Calculated properties

At the DFT (PBE) level, Zr4CoAs [P4/mcc, No. 124] shows a lattice constant a of 6.488 Å and a lattice constant c of 5.517 Å. At the r2SCAN meta-GGA level, Zr8Mo4CN3 [P-3m1] (at 16 GPa) shows a lattice constant a of 3.126 Å, a lattice constant c of 27.98 Å, a density of 8.187 g/cm³, a mean distance to the nearest neighbour of 2.387 Å, a shortest distance from Zr to its first shell of neighbours of 2.239 Å and a longest distance from Zr to its first shell of neighbours of 2.253 Å. At the DFT (PBE) level, Ba2HgB2O6 [R-3m, No. 166] (at a pressure of 5 GPa) shows a lattice constant a of 5.467 Å, a lattice constant c of 17.57 Å, a density of 6.496 g/cm³, a mean distance to the nearest neighbour of 1.729 Å, a shortest distance from Ba to its first shell of neighbours of 2.777 Å and a longest distance from Ba to its first shell of neighbours of 3.193 Å. At the rev-vdW-DF2 level, PbSn3O4 [Cm, No. 8] (at a pressure of 2 GPa) shows a lattice constant a of 4.987 Å, a lattice constant b of 4.698 Å, a lattice constant c of 11.67 Å, a density of 7.617 g/cm³, a mean distance to the nearest neighbour of 2.166 Å and a shortest distance from Sn to its first shell of neighbours of 2.115 Å. At the r2SCAN meta-GGA level, Mo2SiGe3 [Pm] (+2% biaxial strain in the (001) plane) shows a lattice constant a of 6.403 Å, a lattice constant b of 3.497 Å, a lattice constant c of 8.455 Å, a density of 7.682 g/cm³, a mean distance to the nearest neighbour of 2.592 Å and a shortest distance from Si to its first shell of neighbours of 2.526 Å. Measurements on TiB (Pnma) find a = 6.14, b = 3.06, c = 4.57 Å (polycrystal, Debye-Scherrer X-ray powder diffraction, on the paper's own axes) and a density of 4.57 g/cm³. According to DFT (PBEsol), TiB [Pnma, No. 62] has a lattice constant a of 6.059 Å, a lattice constant b of 3.033 Å, a lattice constant c of 4.526 Å, a density of 4.686 g/cm³, a mean distance to the nearest neighbour of 2.069 Å and a shortest distance from B to its first shell of neighbours of 1.804 Å. At the DFT (PBEsol) level, Pb2RuTiO6 [I4/m] shows a lattice constant a of 5.536 Å, a lattice constant c of 7.877 Å, a density of 9.070 g/cm³ and a mean distance to the nearest neighbour of 2.100 Å. Measurements on unstrained GaP (F-43m) find a density of 4.1297 g/cm³ (single crystal, 300 K). At the DFT (PBEsol) level, GaP [R-3m, No. 166] ((0001)-plane biaxial strain: +3.6%) shows a lattice constant a of 3.966 Å, a lattice constant c of 18.86 Å, a density of 3.904 g/cm³, a mean distance to the nearest neighbour of 2.321 Å, a shortest distance from P to its first shell of neighbours of 2.213 Å and a longest distance from P to its first shell of neighbours of 2.429 Å.